## Pt3Bi2Se2 (I213)
RPBE results
remark: doubtful: it includes the strain energy of another functional's geometry
formation energy from the elements: -0.27 eV/atom

## HfZrSiGeO8 (I-4m2, tetragonal), (001) biaxial strain, ε = +1.2%
HSE06@PBE results
calculated bandgap energy: 6.52 eV

## Ga3InSb4 (R3m, rhombohedral)
MACE-MPA-0 (machine-learned potential) results
lowest optical phonon frequency at Γ (imaginary shown as negative): 33.91 1/cm

## LiInTe2 (lithium indium ditelluride) (R3m, rhombohedral)
optB88-vdW results
remark: doubtful: it includes the strain energy of another functional's geometry
formation energy from the elements: -0.57 eV/atom

## 2H-gallium monophosphide
GW (G0W0 from PBE) results
calculated bandgap energy: 1.91 eV
lab value: GaP (P63mc): band gap 2.19 eV (nanostructure, film, 10 K, photoluminescence excitation)

## GeSb2S4, 2D sheet, both in-plane lattice constants changed by +0.5%
RPBE results
remark: doubtful
IP: 4.92 eV

## fluorite calcium difluoride, (001) biaxial strain, ε = +1.2%
rev-vdW-DF2 results
strain energy per atom: 2.245 meV/atom
average in-plane normal stress (+ tensile, − compressive): 2.091 GPa

## NiPt (R-3m, rhombohedral)
GGA-PBEsol results
DOS within ~0.2 eV of E_F: 1.464 states/eV per atom
mean carrier speed at the Fermi energy: 3.358 10⁵ m/s
DOS spin polarization near E_F: -65.01 %
maximum site-projected spin moment: 0.819 μB
lab value: Ni0.5Pt0.5 (alloy, Fm-3m): ordered moment 0.28 μB (for Ni, magnetic diffuse neutron scattering)

## LiO8 (C2/m)
rev-vdW-DF2 results
DOS within ~0.2 eV of E_F: 0.359 states/eV per atom

## CdCl2-type NiCl2 (R-3m), -2% biaxial strain in the (0001) plane
rev-vdW-DF2 results
a-axis lattice constant: 3.380 angstrom
c-axis lattice parameter: 17.20 angstrom
density: 3.795 g/cm^3
average nearest-neighbor distance: 2.367 angstrom
minimum distance from Ni to its nearest neighbors: 2.367 angstrom
longest Ni–neighbour distance in the first coordination sphere: 2.367 angstrom
lab value: unstrained NiCl2 (R-3m): a = 3.465, c = 17.304 Å (single crystal, single-crystal X-ray diffraction), density 3.55 g/cm³

## Li3AgBr4 (R-3m, rhombohedral)
SevenNet-l3i5+D3(BJ) (machine-learned potential) results
C44: 10.96 GPa

## WSiC2 (R3m, rhombohedral)
PET-OMat-S (machine-learned potential) results
bulk modulus B_0: 216 GPa

## ZrTiO4 (Pc), +1.5% uniaxial strain along [100]
GGA-PBE results
calculated bandgap energy: 2.85 eV
lab value: unstrained ZrTiO4 (alloy, Pbcn): band gap 3.65 eV (diffuse reflectance at room temperature)

## ZrSi2C3 (P6_3mc, hexagonal)
GGA-PBEsol results
m_h* (harmonic average over directions): 0.285 m_e

## ScBN2 (Pmm2, orthorhombic), with the lattice vectors of GaBN2
LDA results
DOS within ~0.2 eV of E_F: 0.172 states/eV per atom

## hexagonal dinickel phosphide
GGA-PBE results
remark: doubtful: it includes the strain energy of another functional's geometry
formation energy from the elements: -0.46 eV/atom
lab value: formation enthalpy -184.9 kJ/mol (hexagonal, 298 K)

## rutile tungsten(IV) oxide (P4_2/mnm, tetragonal), +2.4% biaxial (001) strain at constant perpendicular cell length
GGA-PBEsol results
remark: doubtful
DOS within ~0.2 eV of E_F: 0.247 states/eV per atom
strain energy per atom: 29.10 meV/atom

## Bi2MnFeO6 (R3, rhombohedral), (0001) biaxial strain, ε = +1.5%
GGA-PBEsol results
total magnetic moment per atom: 0.70 Bohr magnetons per atom

## SrAu2 (P6/mmm, hexagonal), (0001) biaxial strain, ε = -0.5%
PBE+D3(BJ) results
remark: without LO-TO splitting
highest optical phonon frequency at Γ: 132 1/cm

## Mo3Ru5 (Pmm2, orthorhombic), (001) biaxial strain, ε = +3%
r²SCAN results
DOS within ~0.2 eV of E_F: 1.005 states/eV per atom
strain energy per atom: 38.44 meV/atom
average in-plane normal stress (+ tensile, − compressive): 14.03 GPa

## GeSi4 (R-3m, rhombohedral), sheared by +1.8% between the [11-20] and [1-100] axes
GGA-PBEsol results
average nearest-neighbor distance: 2.356 angstrom
minimum distance from Ge to its nearest neighbors: 2.374 angstrom
longest Ge–neighbour distance in the first coordination sphere: 2.402 angstrom

## LaPbAlTiO6 (F-43m)
SCAN results
V/N: 11.4 Å³ per atom

## HgBr (mercury monobromide) (I4/mmm, tetragonal), +1.6% uniaxial deformation along [100], cell otherwise fixed
MACE-MPA-0+D3(BJ) (machine-learned potential) results
strain energy per atom: 0.465 meV/atom
applied uniaxial stress (σ > 0 for tension): 0.284 GPa

## Zr2Ti3N5 (C2/m, monoclinic), pressure: 4.5 GPa
r²SCAN results
a-axis lattice constant: 10.27 angstrom
b lattice parameter: 3.092 angstrom
c-axis lattice parameter: 7.571 angstrom
density: 6.286 g/cm^3
average nearest-neighbor distance: 2.118 angstrom
minimum distance from Zr to its nearest neighbors: 2.185 angstrom

## CdI2 (cadmium diiodide), 2D sheet
PET-OMAD-S (machine-learned potential) results
mean in-plane stiffness (2D Young's modulus): 21.42 N/m

## In3Al2P4Sb (Cm, monoclinic)
GGA-PBEsol results
formation energy from the elements: -0.26 eV/atom

## NbWMo2Se8 (P-6m2, hexagonal), +1.5% uniaxial strain parallel to [1-100]
r²SCAN+rVV10 results
a-axis lattice constant: 3.382 angstrom
c-axis lattice parameter: 26.02 angstrom
density: 7.158 g/cm^3
average nearest-neighbor distance: 2.549 angstrom
minimum distance from Mo to its nearest neighbors: 2.538 angstrom
longest Mo–neighbour distance in the first coordination sphere: 2.552 angstrom

## CoTiNi2Ge4 (Pm, monoclinic), (100) biaxial strain, ε = +3%
r²SCAN results
DOS within ~0.2 eV of E_F: 0.418 states/eV per atom

## In3AlSb3As (Pm), +1.2% uniaxial strain along [010]
PBE+D3(BJ) results
V/N: 31.8 Å³ per atom

## Ti2N2O (Cmc21)
MACE-MPA-0 (machine-learned potential) results
bulk modulus B_0: 69 GPa

## CdSiCl6, sheet
GGA-PBE results
mean in-plane stiffness (2D Young's modulus): 16.36 N/m

## WMoO6 (Pmm2), +2.25% shear strain between [010] and [100]
HSE06@PBE results
calculated direct gap E_g,dir: 2.216 eV